Computed values

crystal; symmetry; system; functional; remark; result; experiment
Zn2TeSe; P-4m2, #115; +0.5% isotropic strain within the (100) plane; RPBE; -; volume 28.6 Å³ per atom; -
SnSiC2; P63mc; +1.5% uniaxial strain along [11-20]; HSE06@PBE; -; calculated band gap 2.29 eV; -
ScRe6Sn6; P6/mmm, #191; -; DFT (r2SCAN); -; density of states within about 0.4 eV of the Fermi level 0.813 states/eV per atom; -
MnFe3Pt2Pd2; Pmmm, #47; -; AM05; -; net magnetic moment 1.66 μB per atom; -
AgCrF3; I4/mcm, #140; opposite spins on successive (101) layers; PBE+U; doubtful: it includes the strain energy of another functional's geometry; energy relative to the ferromagnetic start -342.6 meV per Cr atom; -
paraelectric LiNbO3; -; under 5 GPa pressure; PET-OMat-S (machine-learned potential); -; volume 10.7 Å³ per atom; LiNbO3 (R-3c) at ambient pressure: volume = 10.29 Å³/atom (diffraction)
La2ScTiO6; P4/mmm; -; DFT (r2SCAN); doubtful: it includes the strain energy of another functional's geometry; formation energy -3.58 eV per atom; -
GaAlSb2; P3m1, #156; -; DFT-PBE; -; volume 30.1 Å³ per atom; -